rhombohedral Pb<sub>3</sub>HgSe<sub>4</sub> (R-3m) by PBE -> volume 28.6 Å³ per atom
GeSiCSn (Pmm2), at 12 GPa by PBEsol -> volume 16.1 Å³ per atom
monoclinic ordered Si<sub>0.5</sub>Ge<sub>0.5</sub> (Cm), external pressure of 1 GPa by Tersoff (force field) -> volume 22.1 Å³ per atom
cubic strontium difluoride (Fm-3m) by PBE -> volume 16.7 Å³ per atom [observed: volume 16.26 Å³/atom (diffraction)]
cubic K<sub>2</sub>AgRuF<sub>6</sub> (Fm-3m) by CHGNet 0.3.0 (machine-learned potential) -> volume 17.1 Å³ per atom
hexagonal CaPb<sub>2</sub> (P6<sub>3</sub>/mmc) by PBE -> volume 32.9 Å³ per atom
monoclinic ordered Sc<sub>0.8</sub>In<sub>0.2</sub>N (C2/m), +1.6% equibiaxial strain in (001) by PET-MAD-S 1.6 (machine-learned potential) -> volume 11.8 Å³ per atom
tetragonal WAs (I4<sub>1</sub>md) by PBE -> volume 16.8 Å³ per atom